According to r2SCAN, tetragonal ordered Cs$_{0.5}$Na$_{0.5}$HI$_2$ (space group I422) has an energy of formation of -0.88 eV/atom. According to r2SCAN, CuHg2AlSe4 (space group I-4) (remark: doubtful: the gap is so narrow that the bands may be crossed or inverted) has a theoretical band gap of 0.13 eV. According to PBEsol, 2H-silicon carbide (+4.5% shear strain between [11-20] and [1-100]) (remark: without LO-TO splitting) has a top optical phonon of 827 cm-1. When unstrained SiC (3C (zinc blende), F-43m) is measured, the highest zone-centre phonon is 797.5 cm⁻¹ (292 K, FTIR reflectance). At the PBEsol level, SrYPt2 (space group Amm2) (on the lattice of CaYPt2) shows a density of states within about 0.2 eV of the Fermi level of 0.485 states/eV per atom, a mean Fermi velocity of 4.955 10⁵ m/s, a Drude plasma energy (mean over directions) of 4.191 eV and a resistivity times mean free path, ρλ (mean over directions) of 16.84 10⁻¹⁶ Ω m². According to PET-OMat-S (machine-learned potential), WCrB2 (space group Amm2) has a lowest optical phonon at the zone centre (negative if imaginary) of 216.5 cm⁻¹. According to evGW0@PBEsol, trigonal Cd$_5$MgS$_2$Te$_4$ (space group P3m1) (at 6 GPa) has a theoretical smallest direct gap of 1.009 eV. According to HSE06, NbRuPtAl (space group I-4m2) has an energy of formation of -0.83 eV/atom. According to PET-OMat-S (machine-learned potential), alpha-iron disilicide (-2.4% biaxial strain in the (001) plane) has an energy relative to the unstrained cell of 18.01 meV/atom and a mean in-plane stress, positive in tension of -10.11 GPa. According to r²SCAN+SOC, cubic InPdPtSc (space group F-43m) has a volume of 17.4 Å³/atom. At the rVV10 level, trigonal As$_2$Ge$_2$Te$_5$ (space group P-3m1) (-2.4% biaxial strain in the (10-10) plane) shows a theoretical band gap of 0.00 eV. At the LDA+U level, cubic AgNdNi$_4$ (space group F-43m) (remark: doubtful: the run may have ended in a false, metastable or unconverged electronic or spin state) shows a density of states within about 0.2 eV of the Fermi level of 2.554 states/eV per atom, a spin polarisation near the Fermi level of 81.48 % and a largest spin moment on one atom of 2.978 μB. At the MACE-MPA-0+D3(BJ) (machine-learned potential) level, tetragonal Ba$_3$GeSe$_5$ (space group I4/mcm) shows an elastic constant C44 of 29.19 GPa, a Poisson's ratio (Hill average) of 0.260, a longitudinal speed of sound in a polycrystal of 3.358 km/s, a transverse speed of sound in a polycrystal of 1.912 km/s and an elastic Debye temperature of 202.9 K. According to r2SCAN, rhombohedral C$_3$Lu$_2$N$_6$ (space group R-3c) (+1.6% uniaxial strain along [1-100], other dimensions held) has a mean distance to the nearest neighbour of 1.416 Å, a shortest distance from N to its first shell of neighbours of 1.222 Å and a longest distance from N to its first shell of neighbours of 1.223 Å. At the r2SCAN level, monoclinic ordered In$_{0.5}$Al$_{0.5}$P$_{0.25}$Sb$_{0.5}$As$_{0.25}$ (space group C2) (on the lattice of Ga2Al2PSb2As) (remark: without LO-TO splitting) shows a top optical phonon of 454 cm-1. According to HSE06, orthorhombic ordered Al$_{0.5}$In$_{0.5}$N (space group Pmc2$_1$) has a theoretical band gap of 2.52 eV. Experiment gives Al0.5In0.5N (alloy, wurtzite, P63mc) an optical gap of 2.56 eV (film, sputtered on sapphire, degenerate n-type 10^20-10^21 cm-3, Burstein-Moss shifted). According to r2SCAN, orthorhombic AlCu$_3$Zn$_2$ (space group Cmmm) (remark: without LO-TO splitting) has a top optical phonon of 307 cm-1. According to optPBE-vdW, cubic Cd$_3$Nb (space group Pm-3m) has a density of states within about 0.2 eV of the Fermi level of 0.472 states/eV per atom and a mean Fermi velocity of 4.396 10⁵ m/s. At the HSE06 level, TiNiSi (space group C2/m) shows a volume of 13.0 Å³/atom. In experiments on TiNiSi (Pnma), the volume is 13.19 Å³/atom (diffraction). At the HSE03 level, hexagonal CuNaS (space group P6$_3$/mmc) shows an elastic Debye temperature of 335.8 K. At the PBEsol level, monoclinic C$_2$Sc$_2$V (space group C2/c) shows a phonon-limited resistivity at 300 K of 37.3 μΩ cm. At the r2SCAN level, CsNa2Bi (space group Pmmn) (at 3 GPa) (remark: doubtful: the result may have an error that comes from the set-up or the analysis; without LO-TO splitting) shows a top optical phonon of 175 cm-1. According to r2SCAN, monoclinic AgNi$_3$Pd (space group C2/c) has a net moment of 0.50 μB/atom. According to MS-PBEl, HgSnSeTe (space group P3m1) (on the lattice of HgZnSeTe) has a density of states within about 0.4 eV of the Fermi level of 0.218 states/eV per atom. At the r2SCAN level, tetragonal IrPtW$_2$ (space group P4/mmm) shows an elastic constant C13 of 217.2 GPa, an elastic constant C33 of 583.6 GPa, an elastic constant C44 of 221.3 GPa, a Poisson's ratio (Hill average) of 0.263, a longitudinal speed of sound in a polycrystal of 5.373 km/s and a transverse speed of sound in a polycrystal of 3.045 km/s. At the r2SCAN level, orthorhombic HfN$_4$Y$_3$ (space group Cmmm) shows an electron-phonon coupling constant λ of 0.331 and an electrons' mean free path at 300 K of 12.87 nm. According to HSE06, tetragonal BiKSr (space group P4/nmm) has a lattice constant a of 5.689 Å, a lattice constant c of 8.581 Å, a density of 4.014 g/cm³, a mean distance to the nearest neighbour of 3.432 Å and a mean distance from K to its nearest neighbour of 3.544 Å. At the GLLB-SC level, BaS2 (space group I4/mcm) shows a theoretical band gap of 2.86 eV. Experimentally, BaS2 (C2/c) has an optical gap of 2.7 eV (give or take 0.1, taken as an indirect gap, at room temperature, from a Tauc plot of transmittance, on a polycrystalline film). According to DD-r²SCANH, monoclinic NbO$_{10}$V$_3$ (space group Pm) has a theoretical band gap of 3.23 eV. At the LDA level, antiperovskite InNTi$_3$ (+4.5% uniaxial strain along [001]) (remark: doubtful) shows an energy relative to the unstrained cell of 5.687 meV/atom. At the r2SCAN level, HgGa2S2Se2 (space group C2) shows a shortest distance from Se to its first shell of neighbours of 2.413 Å and a longest distance from Se to its first shell of neighbours of 2.655 Å. According to HISS, CdHgSTe (space group R3m) (-2.4% biaxial strain in the (10-10) plane) has a volume of 29.0 Å³/atom. According to r2SCAN, Sc3CdGa2 (space group P4/mmm) has an energy of formation of -0.56 eV/atom.